Computed values

r2SCAN gives a neutral Ga vacancy (site 1 of 5) in Ga5AlSb6 (space group P3m1) (36-atom cell) a calculated gap between the highest occupied and lowest unoccupied levels of 0.000 eV. PET-OMat-S (machine-learned potential) predicts that the (001) surface of Ti3CN2 (space group Immm) (13.6 Å film) has a surface energy of 2.47 J m-2. TPSS gives a neutral Pb vacancy in rock-salt PbTe (space group Fm-3m) (32-atom cell) a net μ_spin per cell of 0.003 Bohr magnetons and a maximum site-projected spin moment of 0.000 Bohr magnetons. PW91 gives the zinc metaphosphate (001) surface (space group No. 15) (9.5-Å-thick slab) a calculated E_g of 2.48 eV. PBEsol predicts that a N_O center in lithium oxide (space group No. 166) (biaxial ε_∥ = +2% on (111), 25% N) has a net μ_spin per cell of 1 Bohr magnetons and a maximum site-projected spin moment of 0.613 Bohr magnetons. LDA gives the (110) surface of CoPt3Ni2 (space group P4/mmm) (7.5 Å film) a WF of 5.45 eV. PBE+D3(BJ) gives a 2D form of Ga4In2Se3S3 (space group No. 8) (2-layer slab) (remark: doubtful) a VBM depth below vacuum of 5.85 eV. MS2 predicts that Ge7Si5 (space group No. 156) has a calculated widest DOS gap near the Fermi level E_F of 0.759 eV and a calculated gap between the highest occupied and lowest unoccupied levels of 0.759 eV. HSE06@PBE predicts that a sheet of BiSbI6 (space group R3) (3 layers) has a calculated E_g of 2.78 eV. PET-OMat-S (machine-learned potential) predicts that IrSe2 (space group C2/m) has an average volume per atom of 20.0 Å³/atom. In the lab, IrSe2 (Pnma) shows a volume of 19.35 Å³/atom (diffraction). PBE gives AuAg3 (space group Pmmn) a mean density of states in a window of roughly ±0.2 eV centred on E_F of 0.234 states/eV per atom. r2SCAN+rVV10 predicts that Co6PdPtSi8 (space group R3) has a mean density of states in a window of roughly ±0.4 eV centred on E_F of 0.339 states/eV per atom. LDA gives the NiFeMn (11-20) surface (space group No. 156) (3.6-Å-thick slab) (remark: doubtful: it includes the strain energy of another functional's geometry) a surface energy of 3.46 J m-2. PBE gives Ag4AuBi (space group C2) a formation energy of 0.03 eV/atom. MACE-MPA-0+D3(BJ) (machine-learned potential) gives alpha-PbO2-type germanium dioxide a formation energy of -1.86 eV/atom. Experiment gives GeO2 (phase not stated) a formation enthalpy of -551 kJ/mol (298 K). r2SCAN predicts that Bi substituting for Sn in a sheet of SnSe2 (8.33% Bi) has a WF of 6.20 eV.